Q: What does EAM (force field) give for CoCuAl5 (Cm) (+0.5% biaxial strain in the (010) plane)?
A: The mean atomic volume is 15.3 Å3/atom.

Task: estimate the MACE-MPA-0 (machine-learned potential) result for tetragonal NaHgP (No. 129).
Answer: Hill-averaged shear modulus G_H 5.11 GPa, Young's modulus E in the Hill approximation 14.70 GPa, C11 40.35 GPa, C12 37.95 GPa, C13 36.30 GPa and C33 62.05 GPa

Q: What does DFT-PBE give for orthorhombic CdZn5O6 (No. 25) (+2.4% (001) biaxial strain, out-of-plane dimension fixed)?
A: The CBM effective mass is 0.07 mₑ.

Q: What does DFT-r2SCAN give for rhombohedral LaScB2Se6 (No. 148)?
A: The ΔH_f is -1.06 eV atom⁻¹.

Task: estimate the rVV10 result for WMoS2Te2 (P-6m2) (-1.6% biaxial strain in the (0001) plane) (remark: without LO-TO splitting).
Answer: highest optical phonon frequency at Γ 417 cm⁻¹

Task: estimate the DFT-PBE result for TaNbVN3 (P3m1) (+1.2% biaxial strain in the (0001) plane).
Answer: (0001) out-of-plane strain -0.383 %

Q: What does PBE0 give for tetragonal Sr2ZrTiO6 (No. 87) ((110) biaxial strain, ε = +3%)?
A: The theoretical bandgap is 4.80 eV.

Q: What does DFT-PBEsol give for MgPbAl4O8 (F-43m)?
A: The Hill-averaged shear modulus G_H is 45.59 GPa, the Young's modulus E in the Hill approximation is 125.6 GPa, the C11 is 224.8 GPa, the C12 is 143.9 GPa and the C44 is 49.38 GPa.

In experiments on ZrO (Fm-3m), the volume is 12.33 Å³/atom (diffraction).
Task: estimate the MACE-MPA-0 (machine-learned potential) result for rock-salt ZrO (Fm-3m).
Answer: mean atomic volume 12.6 Å3/atom

Task: estimate the HSE06@PBE result for trigonal AlInGa2O6 (No. 164) ((10-10) biaxial strain, ε = +0.75%).
Answer: theoretical bandgap 3.46 eV

Q: What does DFT (LDA) give for PbCdSe2 (P4/mmm) (at 1.5 GPa)?
A: The DOS near E_F (about ±0.2 eV) is 0.180 states/eV per atom and the mean carrier speed at the Fermi energy is 6.232 10⁵ m/s.

Q: What does DFT (LDA) give for VNbN2 (P3m1) (at 10 GPa)?
A: The DOS near E_F (about ±0.4 eV) is 0.556 states/eV per atom.

Q: What does HSE06@PBE give for orthorhombic Bi4O4TeSe (No. 65) (under uniaxial strain of +2% in the [010] direction)?
A: The theoretical bandgap is 0.69 eV.

Task: estimate the DFT-PBEsol result for trigonal In2GaSb3 (No. 156) (+4.5% (10-10) biaxial strain, out-of-plane dimension fixed).
Answer: DOS near E_F (about ±0.2 eV) 0.053 states/eV per atom, strain energy E_s 39.08 meV per atom and average in-plane stress (σ_xx + σ_yy)/2 (tensile > 0) 3.866 GPa

Experimentally, unstrained GeO2 (P42/mnm) has a volume of 9.23 Å³/atom (diffraction).
Task: estimate the DFT (LDA) result for rutile GeO2 (under uniaxial strain of +1% in the [100] direction).
Answer: mean atomic volume 9.1 Å3/atom

Task: estimate the DFT-PBEsol result for orthorhombic InAlAsP (No. 31) (constrained to the InGaAsP lattice).
Answer: lowest Γ-point phonon frequency excluding acoustic modes (imaginary reported as negative) 61.02 cm⁻¹